First-principles data

| formula | symmetry | case | method | remark | result | experimental value |
|---|---|---|---|---|---|---|
| Ba5GaSi2 | I4/mcm | neutral Ba vacancy (13-fold site), cell size N_atoms = 32 | r2SCAN | - | DOS within ~0.4 eV of EF 0.882 states/eV per atom | - |
| ordered BeAl0.5Ga0.5SiN3 | P1 | - | PBEsol | - | mean high-frequency relative permittivity 4.799; n∞ (orientational average) 2.191 | - |
| Y3Rh2NiIn3 | P-62m | (10-10) surface, t_film = 12.8 Å | HISS | doubtful: it includes the strain energy of another functional's geometry | surface formation energy 1.44 J/m2 | - |
| A-type Pm2O3 | - | neutral Pm self-interstitial, cell size N_atoms = 30 | mBEEF | doubtful; 4f moments left out | net magnetic moment of the simulation cell (spin only) 0.626 μ_B; maximum local spin moment 0.243 μ_B | - |
| La2PtCuGe4 | Amm2 | - | r2SCAN+SOC | - | theoretical electronic band gap 0.00 eV | - |
| CaZn4Al2 | I4/mmm | neutral Ca vacancy, 28-atom cell, μi = μi(pure element) | r2SCAN | - | defect formation energy 1.53 eV | - |
| Ti3SnC | Cmcm | neutral Sn vacancy, cell size N_atoms = 30 | PBEsol | - | DOS within ~0.4 eV of EF 0.755 states/eV per atom | - |
| BiNbO4 | P-1 | - | r2SCANh | - | theoretical largest energy gap near the Fermi level 3.820 eV; theoretical occupied-unoccupied gap 3.820 eV | band gap = 3.36 eV (powder, diffuse reflectance) |
| Ca2IrSn8 | P4/mmm | Y atom occupying a Ca lattice site, on 1 of 8 sublattice sites | PBEsol | - | energy of substitution -0.16 eV | - |
| Hg2MgBe2Se3Te2 | Cm | - | r2SCAN | - | mean Be–neighbor distance (4 nearest neighbors) 2.365 Å; mean Mg–neighbor distance (4 nearest neighbors) 2.699 Å | - |
| In2Te5(II) | - | nanosheet, thickness 1 layer | MS-PBEl | - | ionization potential (IP) 5.08 eV | - |
| UFeGa5 | P4/mmm | - | r2SCAN | - | DOS within ~0.4 eV of EF 0.845 states/eV per atom; spin polarization around the Fermi energy -12.59 %; maximum local spin moment 1.040 μ_B | - |